Simulation summary

OFR2 gives MnCu2Al Heusler alloy (space group Fm-3m) a DOS within ~0.4 eV of EF of 0.360 states/eV per atom, a spin polarisation in the vicinity of the Fermi level of -7.72 % and a highest spin magnetic moment among all atomic sites of 3.528 Bohr magnetons. Experimentally, it has an ordered moment of 3.7 μB (for Mn, 77 K, neutron diffraction).
rev-vdW-DF2 gives a silicon atom occupying an aluminum lattice site in Ca2GaAl (space group Cmcm) (1/8 substitution) a DOS within ~0.4 eV of EF of 0.617 states/eV per atom.
mBEEF predicts that a neutral Ni-on-Ag antisite in Ni2AgAl3 (space group P3m1) (24-atom cell) has a DOS within ~0.4 eV of EF of 0.491 states/eV per atom.
HSE06 gives a copper atom occupying a platinum lattice site (site 1 of 4) in RuPt9Pd2 (space group P4/mmm) (1/18 substitution) a DOS within ~0.4 eV of EF of 0.938 states/eV per atom.